Calculated properties

tetragonal CaIn2S4 in I422 was studied in MACE-MPA-0 (machine-learned potential), where its elastic constant C11 equals 38.26 GPa, its elastic constant C12 equals 42.04 GPa, its elastic constant C13 equals 16.19 GPa, its elastic constant C33 equals 111.4 GPa and its elastic constant C44 equals 11.80 GPa.

PbMoF6 in I4/m was studied in DFT-r2SCAN, where its lattice constant c equals 8.803 Å, its density equals 4.216 g/cm³ and its mean distance to the nearest neighbour equals 2.013 Å.

monoclinic K2O5Zr2 in C2/m was studied in DFT-HSE06, where its onset of strong absorption (10 per μm) equals 6.415 eV, its reflectance at 589 nm equals 7.634 %, its refractive index at 589 nm equals 1.764, its extinction coefficient at 589 nm equals 0.000, its refractive index at 193 nm equals 2.382 and its extinction coefficient at 193 nm equals 0.150.

Within mBJ, orthorhombic GeNa2O4Pb in I222 (on the lattice of PbAg2GeO4) is found to have a calculated smallest direct gap of 4.188 eV.

CsCrTe2 in R3m (+1% biaxial strain in the (0001) plane) was studied in MACE-MPA-0 (machine-learned potential), where its energy relative to the unstrained cell equals 1.350 meV/atom and its mean in-plane stress, positive in tension equals 0.629 GPa.

orthorhombic FeV in Imma was studied in BLYP, where its density of states within about 0.2 eV of the Fermi level equals 1.044 states/eV per atom, its mean Fermi velocity equals 2.790 10⁵ m/s, its spin polarisation near the Fermi level equals 33.07 % and its largest spin moment on one atom equals 1.654 μB. Experiment gives FeV (Pm-3m) an ordered moment of 0.9 μB (for Fe, ordered alloy, sublattice average, slight atomic disorder, neutron diffraction).

rhombohedral Na4Sb2Zn in R-3m was studied in DFT-PBEsol, where its electron effective mass equals 0.16 m_e.

hexagonal N in P6_3/mmc (+1% biaxial strain in the (0001) plane) was studied in HSE06+D3, where its calculated smallest direct gap equals 9.361 eV. Measurements on N2 (Pa-3) find an optical gap of 8.5 eV (film, 6 K, VUV absorption).

Within DFT-r2SCAN, ScNbN2 in P3m1 is found to have a volume of 11 Å³/atom.

Within r2SCAN+D4, monoclinic As4Ga2Sr3 in C2/c is found to have a calculated smallest direct gap of 1.194 eV.

Within DFT-HSE06, monoclinic S3Sc5SeSi in Cm (-2.4% biaxial strain in the (010) plane) is found to have a density of states within about 0.2 eV of the Fermi level of 0.331 states/eV per atom, an energy relative to the unstrained cell of 17.43 meV/atom and a mean in-plane stress, positive in tension of -6.672 GPa.

Within DFT-HSE06, monoclinic Co2Ni2Pt5Ru in P2/m (remark: doubtful) is found to have a volume of 14 Å³/atom.

Within DFT-PBEsol, orthorhombic F5OTi2 in Imm2 is found to have a volume of 14 Å³/atom.

cubic BaFeO6SbSr in F-43m was studied in PBEsol+DMFT, where its largest lasting moment of a d shell in the paramagnet equals 4.690 μB and its largest instantaneous moment of a d shell equals 4.719 μB.

Within DFT-r2SCAN, CdO in Fm-3m (+2% biaxial strain in the (001) plane) is found to have a volume of 13 Å³/atom. Experimentally, unstrained CdO (Fm-3m) has a volume of 12.94 Å³/atom (diffraction).

Within DFT-r2SCAN, rhombohedral As2Ga5NP2 in R3m (on the lattice of Al5NP2As2) is found to have a mean distance to the nearest neighbour of 2.256 Å and a mean distance from the Ga site to its first shell of neighbours of 2.314 Å.

orthorhombic Lu2SSe2 in Immm was studied in DFT-PBEsol, where its volume equals 25 Å³/atom.

orthorhombic STe2Zn3 in Imm2 was studied in PET-OMat-S (machine-learned potential), where its bulk modulus equals 48 GPa.

orthorhombic Au5Os2Si in Pbam (on the lattice of Fe2Au5Si) was studied in DFT-HSE06, where its density of states within about 0.4 eV of the Fermi level equals 0.437 states/eV per atom.

SrEu2Al6Ge6 in P-31m was studied in DFT-PBEsol, where its volume equals 22 Å³/atom.

Within PET-OMat-S (machine-learned potential), tetragonal Au2CoMg3 in P4/mmm (remark: without LO-TO splitting) is found to have a highest zone-center phonon of 309 cm-1.

cubic LiPtVZn in F-43m was studied in LAK, where its volume equals 14 Å³/atom.

tetragonal Se2TeZn3 in I-4m2 was studied in WC+SOC, where its electron effective mass equals 0.07 m_e.

Within DFT-PBEsol, orthorhombic CsNiS2 in Immm is found to have a formation energy of -0.7 eV/atom.